With SevenNet-0 (machine-learned potential), we obtain for Mg2Ni3B (space group R-3m) (remark: without LO-TO splitting) a highest optical phonon frequency at Γ of 356 cm^-1. Calculations on Si$_2$As$_2$O (space group Cmc2$_1$) with revPBE yield a direction-averaged hole mass m$_h$ (harmonic mean) of 0.624 mₑ. Calculations on rocksalt indium phosphide with PBEsol yield a Poisson's ratio (Hill) of 0.302, a polycrystalline longitudinal sound velocity of 4.798 km/s, a shear sound speed (polycrystalline) of 2.555 km/s and a Debye temperature from elastic wave velocities of 311.4 K. Experiment gives InP (F-43m) a Poisson's ratio of 0.292 (isotropic average of measured elastic constants) and a longitudinal speed of sound of 5.13 km/s. Experiment gives InP (sphalerite, F-43m) a Debye temperature of 412 K (140 K, calorimetric, from heat capacity at the stated temperature). Experiment gives InP (zincblende, F-43m) a transverse speed of sound of 3.1 km/s (300 K). With r²SCAN, we obtain for hexagonal close-packed silver a volume of 17 Å^3/atom. As measured, it has a volume of 17.81 Å³/atom (diffraction). With PBE, we obtain for hexagonal close-packed lutetium (+2% biaxial strain in the (0001) plane) a density of states within about 0.2 eV of the Fermi energy of 1.713 states/eV per atom, an average electron speed at the Fermi level of 2.965 10⁵ m/s, an energy relative to the unstrained structure of 7.679 meV/atom and a direction-averaged in-plane stress σ$_{ip}$ (positive for tension) of 2.111 GPa. With PBEsol+D3(BJ), we obtain for MgHg (space group Pm$\bar{3}$m) a density of states within about 0.2 eV of the Fermi energy of 0.338 states/eV per atom and an average electron speed at the Fermi level of 14.34 10⁵ m/s. With RPBE+D3, we obtain for GaP (gallium phosphide) a volume of 21 Å^3/atom. When it is measured, the volume is 20.24 Å³/atom (diffraction). Calculations on HfZr$_2$NbN$_4$ (space group P$\bar{6}$m2) with LDA yield a volume of 11 Å^3/atom. Calculations on BN (space group F-43m) (+2% biaxial strain in the (110) plane) with PBEsol yield a volume of 6 Å^3/atom. When unstrained BN (F-43m) is measured, the volume is 5.91 Å³/atom (diffraction). Calculations on tetragonal BaCu$_2$S$_2$ (+2% biaxial strain in the (001) plane) with HSEsol yield a theoretical band gap of 1.1 eV. Measurements on unstrained BaCu2S2 (α, Pnma) find a band gap of 2.3 eV. With PET-OMAD-S (machine-learned potential), we obtain for RuAl$_2$ (space group I4/mmm) a G$_{Hill}$ of 108.9 GPa, an E$_{VRH}$ of 268.3 GPa, a highest Γ-point phonon frequency of the simulation cell of 430.2 cm^-1, a Poisson's ratio (Hill) of 0.232, a polycrystalline longitudinal sound velocity of 7.046 km/s and a shear sound speed (polycrystalline) of 4.164 km/s. With PBE, we obtain for LiF (lithium fluoride) (at 5 GPa) a compression modulus of 88 GPa. As measured, LiF (Fm-3m) at ambient pressure has a bulk modulus of 66.51 GPa (298 K, isothermal).